Calculated properties

Crystal & Symmetry & Case & Method & Remark & Result & measured \\
\hline
Al5P2As3 & I-4m2 & (100) surface, 5.9 Å film & DFT-r2SCAN & - & mean distance to the nearest neighbour 2.383 Å; distance between the film's outermost nuclei 4.438 Å; shortest distance between two atoms 2.332 Å & - \\
rocksalt magnesium selenide & Fm3̄m & (0 0 1) surface plane, d_slab = 8.2 Å & DFT-r2SCAN & - & computed smallest direct gap 3.040 eV & bulk MgSe (zinc blende, F-43m): band gap = 4.05 eV (300 K) \\
Na₂Au & I4/mcm & (1 0 1) surface plane, d_slab = 6.5 Å & vdW-DF-cx & - & work function 2.18 eV & - \\
In₂PAs & R3m & (112̄0) surface plane, d_slab = 8.5 Å & PBE+D3(BJ) & doubtful: it includes the strain energy of another functional's geometry & surface energy 0.72 J/m2 & - \\
CsCl-type ruthenium monosilicide & - & (1 1 0) surface plane, d_slab = 12.4 Å & DFT-PBEsol & - & mean distance to the nearest neighbour 2.474 Å; distance between the film's outermost nuclei 10.39 Å; shortest distance between two atoms 2.420 Å & - \\
BaSrCuO₂Br & R3m & lanthanum on the barium site, substitution level 1/4 & HSEsol & doubtful & computed widest gap near the Fermi level 3.236 eV; net spin moment of the cell 0.498 μB; largest spin moment on one atom 0.013 μB & - \\
orthorhombic MgSiN2 & Pna21 & (100) surface, 13.3 Å film & DFT-r2SCAN & - & ionization potential 4.97 eV & - \\
TaV₂Nb₃N₆ & P6̄2m & (101̄0) surface plane, d_slab = 13.0 Å & DFT-PBE & - & computed band gap 0.00 eV & - \\
Ta2NbWO8 & P-1 & - & DFT-PBE & doubtful: the cell and its end members may not have kept one structure & energy of mixing from Nb3WO8 and Ta3WO8 in the C2/m structure -7.270 meV/atom & - \\
beta-gallium monoselenide & - & two-dimensional structure, 1 ML & HSE06@PBE & - & computed smallest direct gap 2.939 eV & bulk GaSe (P63/mmc): smallest direct gap = 1.97 eV (powder, diffuse reflectance) \\
6R-calcium disilicide & - & - & DFT-PBE & - & density of states within about 0.4 eV of the Fermi level 0.179 states/eV per atom & - \\
Ti₃HfCN₃ & P4/mmm & neutral carbon vacancy defect, 32 atoms per supercell & DFT-PBE & - & density of states within about 0.4 eV of the Fermi level 0.417 states/eV per atom & - \\
B2 TiZn & - & (1 1 0) surface plane, d_slab = 8.8 Å & rSCAN & - & work function 4.80 eV & - \\
wolfram (W) & Im3̄m & - & PET-OMat-S (machine-learned potential) & - & volume 16.2 Å³/atom & volume = 15.85 Å³/atom (298 K, diffraction) \\
AgCu₂AuSn₂ & I4mm & - & PBE+D3 & - & density of states within about 0.2 eV of the Fermi level 0.337 states/eV per atom & - \\
rutile-type chromium(IV) oxide & - & (0 0 1) surface plane, d_slab = 5.8 Å & DFT-r2SCAN & - & ionization potential 6.75 eV & - \\
B27 titanium monosilicide & - & - & WC & - & density of states within about 0.2 eV of the Fermi level 0.298 states/eV per atom & - \\
hafnium nitride bromide (HfNBr) & Pmmn & two-dimensional structure, 1 ML & PBE+D3(BJ) & - & ionization potential 6.11 eV & - \\
SiGeC₂ & P4̄m2 & (1 0 0) surface plane, film thickness: 7.9 Å, termination: H & DFT-r2SCAN & - & ionization potential 4.89 eV & - \\
WC-type niobium(III) nitride & - & neutral oxygen at an interstitial site, supercell size: 36 atoms, chemical potential limit: Nb-rich & DFT-r2SCAN & - & formation energy 0.24 eV & - \\
Ga₃As₂Sb & C2 & (1 0 0) surface plane, d_slab = 12.4 Å & DFT-PBEsol & - & surface energy 0.60 J/m2 & - \\
Bi₂Te₂Se & - & neutral bismuth antisite on the tellurium site in a sheet, 35 atoms per supercell & DFT-PBE & doubtful & work function 5.35 eV & - \\
La2Cl3I3 & Amm2 & neutral O interstitial, 24-atom cell & DFT-PBEsol & - & computed widest gap near the Fermi level 1.665 eV; computed gap between filled and empty levels 1.665 eV & - \\
Pb₂CdS₂Se & P3̄m1 & (101̄0) surface plane, d_slab = 7.1 Å & SevenNet-0 (machine-learned potential) & - & surface energy 0.28 J/m2 & - \\